tetragonal Zn4ZrP2As2 [P4/mmm]; PBE; lattice parameter along the a axis: 3.971 Å; lattice parameter c: 11.49 Å
rhombohedral SnSi6Ge7 [R3]; PBEsol; lattice parameter along the a axis: 10.50 Å; lattice parameter c: 9.717 Å
YbC6 [P63/mmc]; PBEsol; lattice parameter along the a axis: 4.324 Å; lattice parameter c: 8.722 Å; vs measured: a = 4.32, c = 9.207 Å (powder X-ray diffraction)
Mg2ZnCl6, S-on-Cl substitution (next to 1 Mg and 2 Zn) in a sheet, on 1 of 18 sublattice sites; PBE; lattice parameter along the a axis: 3.647 Å; unit-cell parameter b: 19.09 Å; z_max − z_min of the atomic positions: 2.833 Å; average bond length at the dopant site (3 nearest neighbors): 2.424 Å; relative variation of the area per atom: 1.270 %
half-Heusler LuNiBi [F-43m], Au-on-Ni substitution, 12.5% Au-doped; PBEsol; lattice parameter along the a axis: 6.365 Å; average bond length at the dopant site (8 nearest neighbors): 2.855 Å; volume change per atom: 2.605 %
ordered PtGe0.5Si0.5, (100) thin film, thickness ≈ 7 Å, indexed as {110} in the underlying tetragonal cell; PBEsol; lattice parameter along the a axis: 4.904 Å; unit-cell parameter b: 5.015 Å; average nearest-neighbor distance: 2.458 Å; z_max − z_min of the atomic positions: 5.173 Å
hexagonal VMoN2 [P63/mmc], W-on-vanadium substitution, on 1 of 8 sublattice sites; PBE; lattice parameter along the a axis: 2.800 Å; lattice parameter c: 11.11 Å; average bond length at the dopant site (6 nearest neighbors): 2.095 Å; volume change per atom: 1.151 %
rhombohedral SnSi5C6 [R3], Sb-on-Sn substitution, on 1 of 4 sublattice sites; PBEsol; lattice parameter along the a axis: 5.470 Å; lattice parameter c: 15.53 Å; average bond length at the dopant site (4 nearest neighbors): 2.107 Å; volume change per atom: 0.113 %